Calculated properties

r2SCAN+rVV10 run on RbBeP in C2/m finished: crystal density = 2.87 g/cm^3, decomposition energy (negative if stable) = -109 meV/atom, energy of cohesion = 3.34 eV per atom
r2SCAN+rVV10 run on tetragonal Cl2 N4 Tc1 in I4/mmm finished: average volume per atom = 16.5 Å3/atom
r2SCAN+U run on Na3AlCr2O6 in C2/m finished: E_f = -2.46 eV per atom
r²SCAN run on orthorhombic Ir2 Ni1 Ta1 in Pmma finished: average volume per atom = 14.0 Å3/atom
HSEsol run on RaCd2As2 in I4/mmm finished: average volume per atom = 26.4 Å3/atom
r2SCAN+rVV10 run on orthorhombic Br2 Lu1 Rb1 Se1 in Pnma finished: magnetic moment per atom = 0.00 μ_B/atom
r²SCAN run on tetragonal Br1 Cl1 F2 Pb2 in P4mm finished: magnetic moment per atom = 0.00 μ_B/atom
r²SCAN run on monoclinic Hf5 S9 Sn2 Te3 in Cm finished: crystal density = 5.62 g/cm^3, decomposition energy (negative if stable) = 44 meV/atom, energy of cohesion = 5.15 eV per atom
GGA-PBEsol run on tetragonal Al1 Mn1 Ni6 in P4/mmm finished: crystal density = 8.34 g/cm^3, DOS at the Fermi level = 0.95 per eV per atom
r2SCAN+rVV10 run on rhombohedral As3 Ta5 Te4 in R3m finished: decomposition energy (negative if stable) = 35 meV/atom
r²SCAN run on monoclinic As2 Au15 Ba2 in C2/m, spin polarisation off finished: average volume per atom = 21.1 Å3/atom
r2SCAN+U run on rhombohedral Co1 Fe2 O6 Tc1 in R32 finished: average volume per atom = 10.4 Å3/atom
r²SCAN run on monoclinic Cr1 F5 Zn1 in C2/c finished: E_f = -2.84 eV per atom
GGA-PBE run on orthorhombic perovskite ScCrO3 finished: crystal density = 4.77 g/cm^3, decomposition energy (negative if stable) = 39 meV/atom, energy of cohesion = 6.24 eV per atom
r2SCAN+U run on rhombohedral B2 Mn1 Mo1 O6 in R-3 finished: crystal density = 4.47 g/cm^3
HSEsol run on monoclinic Ag1 Br2 in C2/c finished: calculated smallest direct band-gap energy E_g,dir = 0.56 eV, crystal density = 5.35 g/cm^3, decomposition energy (negative if stable) = 67 meV/atom
GGA-PBE run on tetragonal Al4 La1 Li4 Mg4 in I4/mmm finished: average volume per atom = 19.6 Å3/atom
HSEsol run on tetragonal ordered Cs0.5K0.5HgCl3 in I422 finished: calculated band gap = 1.46 eV
GGA-PBE run on SiC in R-3m finished: average volume per atom = 10.8 Å3/atom; vs experiment: SiC (R3m): volume 10.34 Å³/atom (diffraction)
r²SCAN run on tetragonal O6 Re1 Sr2 Ti1 in I4/m finished: calculated smallest direct band-gap energy E_g,dir = 0.78 eV
r²SCAN run on NaSc(CO3)2 in R-3 finished: E_f = -2.25 eV per atom
r²SCAN run on MnFe2B4 in Immm finished: E_f = -0.27 eV per atom
r2SCAN+U fit to orders run on cubic CsFeO2, transition: Néel finished: Curie–Weiss temperature Θ_CW from exchange parameters fitted to magnetic orderings = -1680 K, width of the magnon spectrum from mapping the energies of magnetic orders onto a spin model = 156 meV, spin-wave velocity v_sw from exchange constants fitted to different magnetic orders = 50.6 km s⁻¹
GGA-PBE run on cubic I1 Li1 in I-43m finished: bulk modulus B = 10 GPa; vs experiment: I1 Li1 (NaCl structure, Fm-3m): bulk modulus 17.26 GPa (ultrasonic)